(010) La$_{2}$CuSn$_{6}$ surface (space group Amm2), film 6.7 angstroms in thickness / HSE06 / theoretical E$_{g}$ 0.0 eV
(110) Ru$_{5}$GeSi$_{4}$ surface (space group P4/mmm), film 4.1 angstroms in thickness / N12 / theoretical E$_{g}$ 0.0 eV
FeCu$_{8}$ (space group I4/mmm) / HSE06 (remark: not the ground state) / theoretical E$_{g}$ 0.0 eV
(10-10) MgFe$_{2}$ surface (space group P6$_{3}$/mmc), film 8.3 angstroms in thickness / HSE06 / theoretical E$_{g}$ 0.0 eV
(100) Au$_{2}$In$_{2}$Bi surface (space group Cmc2$_{1}$), film 8.6 angstroms in thickness / HISS / theoretical E$_{g}$ 0.0 eV
Cd$_{2}$HgSe$_{2}$Te (space group Cm) / HSE06 / theoretical E$_{g}$ 0.8 eV
ScCuOS (space group P4/nmm), (101) surface, 13.2 Å film / sX-LDA (remark: doubtful: the cells may differ in a second way, such as a distortion that only some of them made, so their differences needn't come from the stated change) / theoretical E$_{g}$ 2.1 eV
Sc2Te3 (space group P21/m) / HSE06 / theoretical E$_{g}$ 0.9 eV
(101) Mg$_{2}$La$_{3}$In surface (space group P4/mmm), film 14.8 angstroms in thickness / r²SCAN / theoretical E$_{g}$ 0.0 eV
(100) beta-TaNO surface (space group P2$_{1}$/c), film 14.7 angstroms in thickness / HSEsol / theoretical E$_{g}$ 2.7 eV; vs experimental value: bulk TaNO (P21/c): band gap 2.4 eV (powder, metal-loaded photocatalyst)
(11-20) Ti$_{2}$RhC surface (space group R-3m), film 7.4 angstroms in thickness / r2SCAN+SOC / theoretical E$_{g}$ 0.0 eV
Hf$_{2}$Zr$_{3}$BN$_{4}$ (space group C2/m) / PBEsol / theoretical E$_{g}$ 0.0 eV
(100) CaPd$_{4}$In$_{2}$ surface (space group P4$_{2}$/mnm), film 11.7 angstroms in thickness / HSE06 / theoretical E$_{g}$ 0.0 eV
(10-10) RbAgF$_{2}$ surface (space group R-3m), film 3.5 angstroms in thickness / HSE03 / theoretical E$_{g}$ 3.3 eV
TiRh$_{3}$ (space group P6$_{3}$/mmc) / HSE06 / theoretical E$_{g}$ 0.0 eV; vs experimental value: TiRh3 (Pm-3m): band gap 0 eV (a metal, no gap)
(10-11) BaCa$_{2}$Mg$_{2}$Sn$_{2}$ surface (space group R-3m), film 4.3 angstroms in thickness / PBEsol / theoretical E$_{g}$ 0.0 eV
(100) RuO$_{2}$ surface (space group C2/m), film 20.7 angstroms in thickness / r²SCAN / theoretical E$_{g}$ 0.0 eV; vs experimental value: bulk RuO2 (P42/mnm): band gap 0 eV (a metal, no gap)
Ca$_{4}$SbTe$_{2}$Br (space group Cccm) / sX-LDA / theoretical E$_{g}$ 0.9 eV
TaSn$_{2}$S$_{4}$Se$_{2}$ (space group Cm), two-dimensional crystal, number of layers: 1 / r2SCAN+D3(BJ) / theoretical E$_{g}$ 0.0 eV
NbCuSn (space group Pnma), (010) surface, 3.9 Å film / r2SCAN+D3(BJ)-ATM / theoretical E$_{g}$ 0.0 eV
AlB2-type YB2 (space group P6/mmm), (10-11) surface, 11.4 Å film / HSE12 / theoretical E$_{g}$ 0.0 eV; vs experimental value: bulk YB2 (P6/mmm): band gap 0 eV (metallic, no gap)
YMn2Ga4 (space group I4/mmm) / TM / theoretical E$_{g}$ 0.0 eV
(101) TiBi$_{4}$ surface (space group P4/mcc), film 8.9 angstroms in thickness / vdW-DF3-opt1 / theoretical E$_{g}$ 0.0 eV
Zr$_{2}$TaAu$_{2}$ (space group I4/mmm) / HSE06 / theoretical E$_{g}$ 0.0 eV
In$_{3}$AlAs$_{4}$ (space group Amm2) / HSE06 / theoretical E$_{g}$ 0.7 eV
CsTbS$_{2}$ (space group R-3m) / PBEsol / theoretical E$_{g}$ 0.2 eV
Ga2SSeTe (space group Cm), (010) surface, 3.9 Å film / GW (G₀W₀@r2SCAN) / theoretical E$_{g}$ 4.4 eV
tetragonal double perovskite Cs$_{2}$AgAuCl$_{6}$ / r²SCAN (remark: doubtful: two programs disagree under PBEsol) / theoretical E$_{g}$ 0.6 eV
(110) Zr$_{3}$Fe$_{2}$Ir surface (space group P4/mmm), film 6.8 angstroms in thickness / HSE06 / theoretical E$_{g}$ 0.0 eV
Fe2Ni3Al3 (space group Amm2) / HISS / theoretical E$_{g}$ 0.0 eV
Sc2Zr2Ag (space group I4/mmm), (110) surface, 6.7 Å film / LDA / theoretical E$_{g}$ 0.0 eV
(110) Pd$_{4}$AuSn surface (space group C2/m), film 7.1 angstroms in thickness / HSE06 / theoretical E$_{g}$ 0.0 eV